K2Be2AsBi (P-6m2); DFT (PBEsol); theoretical electronic band gap 0.21 eV
B2 CoGa; DFT (PBEsol); compression modulus 202 GPa
orthorhombic cesium manganese telluride Cs2MnTe2 (Ibam), -1.5% uniaxial strain along [010]; DFT (LDA); largest local magnetic moment (spin contribution) 4.681 Bohr magnetons
trigonal SnGe2Se3 (P-3m1), +0.5% biaxial strain in the (0001) plane; MACE-MPA-0 (machine-learned potential); E_strained − E_unstrained 0.239 meV/atom; avg. in-plane stress (+ = tension) 0.316 GPa
famatinite Cu3SbS4, -1% biaxial strain in the (001) plane; DFT (r2SCAN); DOS near E_F (about ±0.2 eV) 0.132 states/eV per atom; E_strained − E_unstrained 1.047 meV/atom; avg. in-plane stress (+ = tension) -0.832 GPa
B1 InN; DFT (LDA); cell volume per atom 12.2 A^3/atom [measured: InN (P63mc): volume = 15.39 Å³/atom (diffraction)]
Nb5Si3 (P63/mcm); PET-OMAD-S (machine-learned potential); cell volume per atom 16.0 A^3/atom [measured: Nb5Si3 (I4/mcm): volume = 15.91 Å³/atom (diffraction)]
cubic manganese telluride MnTe2 (Pa-3); rev-vdW-DF2; net magnetization 1.03 μB/atom
tetragonal silver copper chloride AgCuCl2 (P4/mmm); r2SCAN+D3(BJ) (remark: doubtful: it includes the strain energy of another functional's geometry); ΔH_f -0.46 eV atom⁻¹
YAl5N6 (P-3m1), at 8 GPa; DFT (r2SCAN); relative volume variation -3.029 %
rhombohedral strontium calcium oxide SrCaO2 (R-3m), +2.4% uniaxial strain along [0001], other dimensions held; HSE06+D4; theoretical smallest direct gap 5.208 eV
L21 Ni2MnGa, -1.5% uniaxial strain along [111]; DFT (PBE); net magnetization 1.01 μB/atom [measured: unstrained Ni2MnGa (Fm-3m): saturation moment per atom = 1.05 μB]
TlGaS2, sheet; HSE06@PBE (remark: doubtful); ionization potential (IP) 6.21 eV
hexagonal indium aluminum oxide InAlO3 (P6_3/mmc), +1% uniaxial strain along [0001]; GW (G₀W₀@PBEsol); theoretical electronic band gap 4.08 eV
CdF2, sheet, +0.8% uniaxial strain along a shortest lattice vector; PET-OMat-S (machine-learned potential); E_strained − E_unstrained 0.258 meV/atom; uniaxial stress (tension positive) 0.288 N/m
monoclinic lanthanum palladium cobalt oxide La4PdCoO8 (C2/m); DFT (PBE); cell volume per atom 15.1 A^3/atom